Simulation summary

| Compound | Space group | System | Functional | Remark | Result | measured |
|---|---|---|---|---|---|---|
| Cu2Pb2Ge3O9 | P3 | - | HSE06+D3 | - | ΔE_f -1.34 eV atom⁻¹ | - |
| Ga-doped Ge (10^20 cm⁻³) grown at 1200 °C | - | - | Our DFT code (r2SCAN) | - | log₁₀ of the valence-band hole concentration in cm⁻³ 20.00; acceptor level above the valence band maximum 0.00847 eV; μ − μ_sat -0.932 eV | - |
| Tl displaced from its lattice site in GaSb at +0.3% strain | - | - | PBEsol Born-Oppenheimer dynamics with relativistic knock-on kinematics | - | minimum electron energy for atomic displacement 429 keV | - |
| Sn4Au4Cs (0001) | P3m1 | another termination | DFT (PBE) | - | surface energy γ 0.37 J/m2 | - |
| Na2CO3 | C2/m | - | HSE06 hybrid DFT | - | calculated minimum direct band gap 6.06 eV | - |
| Ni7Lu3B2 (0001) | P6_3/mmc | - | the study of a molecule's splitting in DFT (r2SCAN, on a path from the gas that only a learned potential relaxed) | on (0001) | r²SCAN barrier height E_b for dissociative chemisorption of gaseous H2 0.00 eV | - |
| PtV | P4/mmm | - | r2SCAN+rVV10 | - | magnetic moment 0.00 μB per atom | - |
| SrNdAlO4 | I4mm | - | r2SCAN meta-GGA | - | ΔE_f -3.44 eV atom⁻¹ | - |
| GaScCO (11-20) | R3m | - | HSE06, with the vacuum from r2SCAN+rVV10 | - | ionization energy I from DFT-HSE06 3.90 eV; depth of the HSE06 conduction band edge below the vacuum level at the most stable surface 1.98 eV | - |
| AgGeCl3 | R3 | - | r2SCAN+rVV10 | - | crystal density 3.03 g cm⁻³; energy relative to the most stable decomposition products 81 meV/atom; cohesive energy (E_coh) 3.02 eV atom⁻¹ | - |
| Ta2Si (211) | I4/mcm | - | r2SCAN meta-GGA | - | surface energy γ 2.72 J/m2 | - |
| CsLaSeS | P3m1 | - | HSE06 hybrid DFT | - | calculated band gap E_g 3.17 eV | - |
| ThAuSi | P-6m2 | - | DFT (PBE) | - | crystal density 11.33 g cm⁻³; energy relative to the most stable decomposition products -33 meV/atom; cohesive energy (E_coh) 5.42 eV atom⁻¹; density of states at the Fermi energy 0.88 per eV per atom | - |
| NiTh2C2 | I4/mmm | - | r2SCAN meta-GGA | - | magnetic moment 0.00 μB per atom | - |
| CoO2H | R-3m | - | r2SCAN+rVV10 | - | ΔE_f -1.29 eV atom⁻¹ | - |
| HfAg2Cl6 | P-31m | - | r2SCAN+rVV10 | - | average volume per atom 23.7 Å3/atom | - |
| alpha-Bi2Mg3 | P-3m1 | - | r2SCAN meta-GGA | - | average volume per atom 27.9 Å3/atom | - |
| LaZn3P3 | Pnma | - | HSE06 hybrid DFT | - | calculated band gap E_g 0.53 eV | LaZn3P3 (hexagonal ScAl3C3-type, P63/mmc): band gap 0.4 eV (powder, UV-Vis diffuse reflectance) |
| H3OBr | R3m | - | r2SCAN meta-GGA | - | r2SCAN-calculated ε_inf 2.58 | - |
| HgMgO2 | R-3m | - | HSE06 hybrid DFT | - | calculated minimum direct band gap 3.65 eV | - |
| Pt4Pr2P3 (114) | I-4m2 | - | RPBE | - | hydrogen adsorption energy calculated with the RPBE functional 0.03 eV; ΔE_ads(CH3) at the RPBE level 0.64 eV; RPBE ΔΔE_ads (H − CH3) -0.60 eV | - |
| Nb-doped MoSe2 (10^19.2 cm⁻³) grown at 700 °C with an anion share of 0.7 | - | - | VASP (PBEsol with hybrid band edges) | - | log₁₀ of the valence-band hole concentration in cm⁻³ 18.23; μ − μ_sat -0.525 eV | - |
| GaScS3 | Cmc2_1 | - | r2SCAN+rVV10 | - | magnetic moment 0.00 μB per atom | - |
| PtRu2Zr2Ge2 | P-4m2 | without spin polarization | r2SCAN meta-GGA | - | crystal density 9.85 g cm⁻³; cohesive energy (E_coh) 6.07 eV atom⁻¹; density of states at the Fermi energy 0.457 per eV per atom | - |